First-principles data

compound  symmetry  system  functional  remark  result  measured
TaN  P6<sub>3</sub>/mmc  -  r2SCAN  -  volume 11 Å³/atom  volume 9.89 Å³/atom (diffraction)
Rb<sub>6</sub>TeSe<sub>5</sub>  P31m  -  HSE06  -  median energy of the optical transitions 6.972 eV  -
Co<sub>2</sub>Ta  Fd-3m  -  PBEsol  -  density of states within about 0.4 eV of the Fermi level 1.400 states/eV per atom; spin polarisation near the Fermi level -9.58 %; largest spin moment on one atom 0.282 μB  -
Ta4W2TiAl  P4/mmm  1 + 1 superlattice  r2SCAN  -  volume 17 Å³/atom  -
SnPbSSe  Cm  -  GLLB-SC  -  mean electron mass 0.26 m_e  -
AuCuNi<sub>6</sub>  P2/m  superlattice, 1/1 stacking  PBEsol  -  calculated band gap 0.0 eV  -
ordered Cd<sub>0.5</sub>Hg<sub>0.5</sub>S  R-3m  -  HSE06  -  volume 21 Å³/atom  -
In<sub>2</sub>Se<sub>2</sub>TeS  C2/m  superlattice, 2/2 stacking  HSE06  -  calculated band gap 0.4 eV  -
ScN  P4<sub>2</sub>/mnm  -  HSE06  -  volume 15 Å³/atom  ScN (Fm-3m): volume 10.94 Å³/atom (diffraction)
Ni<sub>2</sub>Fe  P-3m1  -  PBEsol  -  net moment 1.2 μB/atom  Ni2Fe (alloy, Fm-3m): saturation moment per atom 1.444 μB (2 K, SQUID)
Ni<sub>3</sub>Pt<sub>4</sub>Mn  I4/mmm  -  r2SCAN  -  density of states within about 0.4 eV of the Fermi level 0.860 states/eV per atom; spin polarisation near the Fermi level -38.99 %; largest spin moment on one atom 3.828 μB  -
GaMn<sub>2</sub>Zr<sub>2</sub>GeC<sub>2</sub>  P3m1  superlattice, 2/2 stacking  MS1  -  density of states within about 0.4 eV of the Fermi level 0.399 states/eV per atom; spin polarisation near the Fermi level -25.48 %; largest spin moment on one atom 1.683 μB  -
ordered Zr<sub>0.5</sub>Ti<sub>0.5</sub>Al<sub>3</sub>  P4/nmm  superlattice, 2/2 stacking  PET-OMat-S (machine-learned potential)  -  bulk modulus 102 GPa  -
HgGeSe  Pmmn  -  PBEsol  doubtful: the cells may differ in a second way, such as a distortion that only some of them made, so their differences needn't come from the stated change  mean distance from Se to its 4 nearest neighbours 2.670 Å  -
InAlAg<sub>2</sub>Se<sub>4</sub>  P2<sub>1</sub>  superlattice, 2/2 stacking  PET-OMat-S (machine-learned potential)  -  shear modulus (Hill average) 13.12 GPa; Young's modulus (Hill average) 35.54 GPa; Poisson's ratio (Hill average) 0.355; longitudinal speed of sound in a polycrystal 3.385 km/s; transverse speed of sound in a polycrystal 1.607 km/s; elastic Debye temperature 178.3 K  -
Cd2TeSSe4  C2/m  1 + 1 superlattice  revTPSS  doubtful: it includes the strain energy of another functional's geometry  energy of formation -0.1 eV/atom  -